Calculated properties

[SevenNet-l3i5 (machine-learned potential)] rhombohedral YGa3O6 (space group R3): volume = 11.1 Å³/atom
[PET-OMat-S (machine-learned potential)] trigonal InGaAlAs3 (space group P3m1): volume = 25.6 Å³/atom
[PBEsol] Cu (copper): volume = 11.4 Å³/atom; vs experimental value: volume = 11.50 Å³/atom (diffraction)
[MACE-MPA-0 (machine-learned potential)] cubic Na2TaNbO6 (space group Fm-3m): volume = 12.8 Å³/atom
[PBE+D4] orthorhombic Sb2Te3 (diantimony tritelluride) (space group Pnma): volume = 31.6 Å³/atom; vs experimental value: Sb2Te3 (R-3m): volume = 31.24 Å³/atom (diffraction)
[PBE+D3(BJ)] zinc-blende ZnSe (space group F-43m): volume = 22.6 Å³/atom; vs experimental value: volume = 22.76 Å³/atom (diffraction)
[GFN1-xTB (tight binding)] orthorhombic WZrMo2Se8 (space group Pmm2) (remark: doubtful: it relaxed to a cell whose proportions differ from the given one's by over 8%): volume = 20.6 Å³/atom
[MACE-MPA-0+D3(BJ) (machine-learned potential)] monoclinic ordered Cd0.5Zn0.5O (space group Cm): volume = 14.2 Å³/atom
[PBE] brookite (titanium(IV) oxide): volume = 11.0 Å³/atom; vs experimental value: volume = 10.72 Å³/atom (diffraction)
[PET-OMat-S (machine-learned potential)] SnGeN2 (space group Ima2): volume = 14.4 Å³/atom
[SevenNet-l3i5 (machine-learned potential)] rhombohedral Sb5As3 (space group R3m): volume = 28.7 Å³/atom
[PBE] MoP4 (space group C2/c): volume = 16.4 Å³/atom
[SevenNet-l3i5 (machine-learned potential)] tetragonal SnPbTe2 (space group P4/mmm): volume = 34.2 Å³/atom
[PBEsol] tetragonal LaPd2Sb2 (space group P4/nmm): volume = 22.3 Å³/atom
[PET-MAD-S 1.6 (machine-learned potential)] ε-elemental iron: volume = 9.8 Å³/atom; vs experimental value: Fe (Im-3m): volume = 11.70 Å³/atom (8 K, diffraction)
[PBE] orthorhombic Lu3Pt3InSn2 (space group Amm2): volume = 21.3 Å³/atom
[PBEsol] TaW2 (space group Fmmm): volume = 16.2 Å³/atom
[LDA] Cd2Zn3S3Se2 (space group R3m): volume = 21.8 Å³/atom
[SevenNet-l3i5 (machine-learned potential)] WP (space group I41md): volume = 14.4 Å³/atom; vs experimental value: WP (Pnma): volume = 14.39 Å³/atom (diffraction)
[MACE-MPA-0 (machine-learned potential)] rhombohedral CdGe3S4 (space group R3m): volume = 22.3 Å³/atom
[r2SCAN] hexagonal Sr3CrN3 (space group P63/m): volume = 19.6 Å³/atom
[PBEsol] L11 PtCu: volume = 13.5 Å³/atom
[PET-OMat-S (machine-learned potential)] orthorhombic BaAg2SnSe4 (space group I222): volume = 29.5 Å³/atom; vs experimental value: volume = 27.81 Å³/atom (298 K, diffraction)
[PBE] PdCuSn2 (space group Pnnm): volume = 20.5 Å³/atom
[PET-OMAD-S (machine-learned potential)] orthorhombic Ru2IrAg (space group Pmmm): volume = 14.3 Å³/atom
[MACE-MPA-0+D3(BJ) (machine-learned potential)] ZrAsBr (space group P3m1): volume = 25.5 Å³/atom
[r²SCAN+D3(BJ)] monoclinic ordered InSe0.5S0.5 (space group Cm): volume = 25.4 Å³/atom
[PBE] HgZnSeTe (space group P3m1): volume = 30.0 Å³/atom
[PET-OMat-S+D3(BJ) (machine-learned potential)] ilmenite cadmium metastannate (space group R-3): volume = 13.3 Å³/atom
[PET-MAD-S 1.6 (machine-learned potential)] Al (aluminium): volume = 15.9 Å³/atom; vs experimental value: volume = 16.60 Å³/atom (diffraction)
[PBE] monoclinic TiRu2IrO8 (space group P2/m): volume = 10.8 Å³/atom
[rev-vdW-DF2] tetragonal ordered FeS0.5Se0.5 (space group P4mm): volume = 17.0 Å³/atom